Computed values

* Nb2W3C2N3 (P-6m2): r²SCAN+rVV10 density of states within about 0.4 eV of the Fermi energy 0.255 states/eV per atom
* (110)-oriented tetragonal TiVCN surface (P4/mmm), 10.4 Å thick layer: r²SCAN+rVV10 density of states within about 0.2 eV of the Fermi energy 0.584 states/eV per atom
* SnGe2O6 (C2): SevenNet-l3i5 (machine-learned potential) Voigt–Reuss–Hill shear modulus 16.53 GPa, Hill-averaged Young's modulus 41.86 GPa, Voigt-Reuss-Hill Poisson ratio ν_VRH 0.266, aggregate compressional wave velocity VP 3.485 km/s, transverse acoustic velocity vT in polycrystalline form 1.968 km/s, Debye temperature from elastic constants 261.0 K
* (001)-oriented orthorhombic WGeSi surface (Cmcm), 9.3 Å thick layer: r2SCAN meta-GGA (remark: doubtful: it includes the strain energy of another functional's geometry) surface energy 2.06 J/m²
* (001)-oriented HT-clinoenstatite MgSiO3 surface, 9.8 Å thick layer: rigid-ion Morse (force field) surface energy 1.55 J/m²
* Hf4Zr2TiIrSi8 (Pm): r2SCAN meta-GGA E_f -0.75 eV/atom
* (010)-oriented orthorhombic Ga2AlAs3 surface (Imm2), 18.3 Å thick layer: DFT (PBE) surface energy 0.55 J/m²
* tetragonal SrAgNiAs2 (I-4m2), neutral Ag vacancy, +2% biaxial strain in the (001) plane, 25-atom supercell: DFT (PBE) density of states within about 0.4 eV of the Fermi energy 0.476 states/eV per atom
* (110)-oriented rock salt LiCl surface, 7.2 Å thick layer: r2SCAN meta-GGA theoretical band gap Eg 5.87 eV [measured: bulk LiCl (rock-salt, Fm-3m): band gap = 9.5 eV (approximate)]
* (110)-oriented orthorhombic Cs2SnBr2I4 surface (Imm2), 20.6 Å thick layer: HSE06@PBE conduction band minimum below the vacuum level 5.02 eV
* zinc-blende ZnSe (F-43m), neutral Zn interstitial, 32-atom cell, Se-rich: PBE+D3 (remark: doubtful: it includes the strain energy of another functional's geometry) formation energy 4.44 eV
* (110)-oriented α-MoSi2 surface (I4/mmm), 11.3 Å thick layer: PET-MAD-S 1.6 (machine-learned potential) surface energy 2.19 J/m²
* HfO2 (P42/nmc), (100) surface, 9.0 Å film: HSEsol theoretical band gap Eg 4.51 eV [measured: bulk HfO2 (phase not stated): band gap = 5.65 eV (indirect)]
* (0001)-oriented trigonal Te surface (P3121), 6.0 Å thick layer: PBEsol+D3(BJ) (remark: doubtful: it includes the strain energy of another functional's geometry) surface energy 0.62 J/m²
* cubic double perovskite Ba2MgWO6, Ta at the W position, on 1 of 4 sublattice sites: DFT (PBEsol) (remark: doubtful: it includes the strain energy of another functional's geometry) substitution energy 0.04 eV
* Fe2CoNi (P4/mmm), (110) surface, 6.8 Å film: DFT-LDA average distance from each atom to its closest neighbor 2.388 Å, slab thickness d between the centres of the outermost atoms 5.194 Å, closest atom–atom distance 2.382 Å
* monoclinic ZnGeN2 (P21/c): PET-MAD-S 1.6 (machine-learned potential) volume 11.9 A^3/atom [measured: ZnGeN2 (Pna21): volume = 11.40 Å³/atom (diffraction)]
* SnSiC2 (P63mc), Bi substituting for Sn, 12.5% Bi: PBE0 (remark: doubtful) total magnetic moment per cell 0.500 μ_B, largest on-site spin moment 0.153 μ_B
* rock salt CaSe (Fm-3m): DFT (PBEsol) length of lattice vector a 5.862 Å, ρ 3.925 g/cm³, average distance from each atom to its closest neighbor 2.931 Å, average bond length from Se to its 6 closest atoms 2.931 Å [measured: a = 5.91 Å (rocksalt), density = 3.82 g/cm³]
* wurtzite ZnTe (P63mc), (10-10) surface, 7.4 Å film: MACE-MPA-0+D3(BJ) (machine-learned potential) surface energy 0.37 J/m² [measured: ZnTe (F-43m): surface energy = 0.56 J/m² ((110) face, fracture energy, fracture experiments)]
* orthorhombic Y3NbO7 (Cmcm): DFT (PBE) (remark: doubtful: it includes the strain energy of another functional's geometry) E_f -3.36 eV/atom
* rhombohedral InB2N3 (R-3c): rev-vdW-DF2 E_f -0.61 eV/atom
* tetragonal SnSe2 (I41/amd): DFT (PBEsol) theoretical largest energy gap near the Fermi level 0.302 eV, theoretical highest occupied to lowest unoccupied eigenvalue gap 0.302 eV [measured: SnSe2 (phase not stated): band gap = 1.0 eV (single crystal, indirect, forbidden transitions, optical absorption)]
* W2S3Se (P2/m), sheet, 1 layer: MS2 (remark: doubtful) conduction band minimum below the vacuum level 4.00 eV
* Ti3Nb3Bi2 (R32), (10-10) surface, 6.5 Å film: DFT (PBEsol) workfunction 3.72 eV
* tetragonal HgAl2Se4 (I41/amd), neutral Cu in an interstitial position, 28 atoms/cell: DFT (PBE) max. displacement of host atoms 0.239 Å
* orthorhombic HfTiGe2Si2 (F222), Ta at the Ti position, on 1 of 6 sublattice sites: DFT (PBE) density of states within about 0.4 eV of the Fermi energy 0.333 states/eV per atom
* rhombohedral La2LiAg3 (R-3m): DFT (PBEsol) ρ 7.684 g/cm³, average distance from each atom to its closest neighbor 2.925 Å, length of lattice vector a 5.861 Å, c lattice constant 13.26 Å, average bond length from Ag to its 6 closest atoms 2.881 Å, average bond length from Li to its 6 closest atoms 2.783 Å
* tetragonal KLiSnN2 (P-4m2), In at the Sn position, doped with 16.7% indium: r2SCAN meta-GGA (remark: doubtful: two programs disagree under PBEsol) total magnetic moment per cell 1 μ_B
* monoclinic Mo5Se7Te3 (Cm), nanosheet, 1L: PBE+D3(BJ) E_f -0.44 eV/atom
* ZnGeAsP (I212121): DFT (PBE) (remark: doubtful) εs 16.4
* orthorhombic YScAlInN4 (Pmm2): HSE06 hybrid DFT (remark: doubtful: it includes the strain energy of another functional's geometry) mixing enthalpy with respect to Pmm2 YScIn2N4 and Pmm2 YScAl2N4 23.30 meV/atom